DFT results

Within DFT-r2SCAN, AlGa2N3 [P63mc] (remark: without LO-TO splitting) is found to have a highest Γ-point phonon frequency of 826 cm⁻¹. Within DFT-r2SCAN, CsRbSc2Se4 [P-6m2] (on the lattice of RbCsSc2S4) (remark: without LO-TO splitting) is found to have a highest Γ-point phonon frequency of 324 cm⁻¹. Experimentally, SiO2 (P3221) has a highest zone-centre phonon of 1157 cm⁻¹ (1.5 K, infrared reflectivity fit). α-quartz silicon(IV) oxide [P3221] was studied in DFT-r2SCAN (remark: without LO-TO splitting), where its highest Γ-point phonon frequency equals 1163 cm⁻¹. Within DFT-r2SCAN, AgGaO5S [C2/c] (remark: without LO-TO splitting) is found to have a highest Γ-point phonon frequency of 1102 cm⁻¹.